In experiments on unstrained CsZn4P3 (P4/mmm), the volume is 21.56 Å³/atom (200 K, diffraction). At the MACE-MPA-0 (machine-learned potential) level, CsZn4P3 [P4/mmm, No. 123] (uniaxial [001] strain of -1.2%) shows a volume of 22.1 Å³/atom. When SrSiO3 (C2/c) at ambient pressure is measured, the volume is 14.92 Å³/atom (293 K, diffraction). At the DFT-PBEsol level, cubic perovskite strontium metasilicate (at p = 10 GPa) shows a volume of 9.3 Å³/atom. According to DFT-r2SCAN, IrCu3 [Pmm2] has a volume of 12.4 Å³/atom. According to HSE12s, triiron aluminide [Fm-3m, No. 225] has a volume of 13.2 Å³/atom. Experimentally, unstrained Cd2SnO4 (Pbam) has a volume of 12.51 Å³/atom (diffraction). According to PET-MAD-S 1.6+D3(BJ) (machine-learned potential), orthorhombic dicadmium stannate (uniaxial [001] strain of +1.5%) has a volume of 12.6 Å³/atom. At the DFT-HSE06 level, LuNbSe4 [C2/c] shows a volume of 24.1 Å³/atom. According to PET-OMat-S (machine-learned potential), discandium trisulfide [C2/m, No. 12] (uniaxial [010] strain of -1.5%) has a volume of 21.4 Å³/atom. At the DFT-PBEsol level, Zr2Co2Zn [C2/m, No. 12] shows a volume of 15.2 Å³/atom. According to DFT-PBEsol, HfTi2Mo [Immm] has a volume of 17.3 Å³/atom. At the TM level, BaSn2Te3 [P-3m1, No. 164] shows a volume of 35.0 Å³/atom. At the DFT-PBEsol level, Sr2IrZn [Amm2, No. 38] shows a volume of 26.8 Å³/atom. At the MACE-MPA-0 (machine-learned potential) level, In2NP [Pmm2, No. 25] shows a volume of 20.7 Å³/atom.